First-principles data

crystal  symmetry  case  lab value  functional  remark  result
trigonal Na₂PdC₂  P3̄m1  Ir_Pd, 1 out of 6  undoped Na2PdC2 (P-3m1): smallest direct gap = 2.09 eV (powder, diffuse reflectance)  DFT-HSE06  doubtful  calculated largest gap near E_F 0.395 eV; total magnetization of the cell 1 μB; maximum atom-resolved spin moment 0.649 μB
monoclinic ZrSn₃S₃Se₅  Pm  Seᵢ⁰, 24-site supercell  -  B3LYP  -  calculated largest gap near E_F 1.432 eV; calculated E_gap (HOMO-LUMO) 1.432 eV
monoclinic GeSi₂N₄  P2₁/m  V_N⁰ (site 3 of 4), 28-site supercell  -  SCAN  -  calculated largest gap near E_F 1.666 eV; calculated E_gap (HOMO-LUMO) 0.000 eV
cubic SrTiO₃  -  Hᵢ⁰, 40-site supercell  undoped SrTiO3 (cubic perovskite, Pm-3m): band gap = 3.2 eV  PBE+U  -  calculated largest gap near E_F 0.916 eV; calculated E_gap (HOMO-LUMO) 0.778 eV
monoclinic W₂Mo₂Te₅SSe₂  Cm  -  -  rVV10  -  calculated largest gap near E_F 0.672 eV; calculated E_gap (HOMO-LUMO) 0.672 eV
orthorhombic ordered Ga₀.₇₅Al₀.₂₅P  Pmm2  Al_Ga⁰ (site 2 of 2), 32-site supercell  -  DFT-PBE  -  calculated largest gap near E_F 1.628 eV; calculated E_gap (HOMO-LUMO) 1.628 eV
trigonal CdAl₂SnO₆  P3̄m1  V_O⁰ (next to 1 Al), 30-site supercell  -  HSE03  -  calculated largest gap near E_F 1.189 eV; calculated E_gap (HOMO-LUMO) 1.189 eV
GaSe  -  ultrathin sheet  -  DFT-HSE06  -  calculated largest gap near E_F 2.528 eV; calculated E_gap (HOMO-LUMO) 2.528 eV
orthorhombic CrZrO₃  Pnma  N_O (2-fold site), 8.33% N doping  -  DFT-HSE06  not the ground state  calculated largest gap near E_F 1.115 eV; calculated E_gap (HOMO-LUMO) 0.518 eV; total magnetization of the cell 15 μB; maximum atom-resolved spin moment 3.684 μB
hexagonal Al₂CO  P6̄m2  V_Al⁰ (next to 3 C and 2 O), 32-site supercell  -  DFT-HSE06  -  calculated largest gap near E_F 1.243 eV; calculated E_gap (HOMO-LUMO) 0.000 eV
CaF2  Pnma  -  CaF2 (Fm-3m): band gap = 11.8 eV  PW91  -  calculated largest gap near E_F 7.897 eV; calculated E_gap (HOMO-LUMO) 7.897 eV
rhombohedral GaAlSbAs  R3m  Al_Ga⁰, 28-site supercell  -  DFT-r2SCAN  -  calculated largest gap near E_F 0.848 eV; calculated E_gap (HOMO-LUMO) 0.848 eV